| Formula | Space group | Case | Method | Remark | Computed band gap [eV] | lab value |
|---|---|---|---|---|---|---|
| SnTaBa2O6 | Fm-3m | superlattice period 1 + 1 | GGA-PBE | - | 0.00 | - |
| CuPt-ordered GaP0.5As0.5 | - | - | HSE | - | 1.90 | GaP0.5As0.5 (alloy, F-43m): band gap 2.0 eV (300 K) |
| lithium oxychloride | Pm-3m | - | GW (G0W0@PBE) | - | 7.16 | - |
| InBPSb | P3m1 | - | MS2 | - | 0.52 | - |
| ordered MoSe1.5Te0.5 | P3m1 | - | GW (G0W0@PBE) | doubtful | 0.82 | MoSe1.5Te0.5 (alloy, P63/mmc): optical gap 1.42 eV (1 layer, photoluminescence peak) |
| W2Mo2S4Se3Te | Pm | superlattice period 1 + 1 | GFN1-xTB (tight binding) | doubtful: it relaxed to a cell whose proportions differ from the given one's by over 8% | 0.94 | - |
| GeBi2Te4 | - | 2D sheet, 2L, parallel, top-layer Te over bottom-layer Bi | HSE06@PBE | - | 1.08 | - |
| ZrTe2 | - | sheet, two layers, turned 180°, Te over Te | r²SCAN | - | 0.00 | - |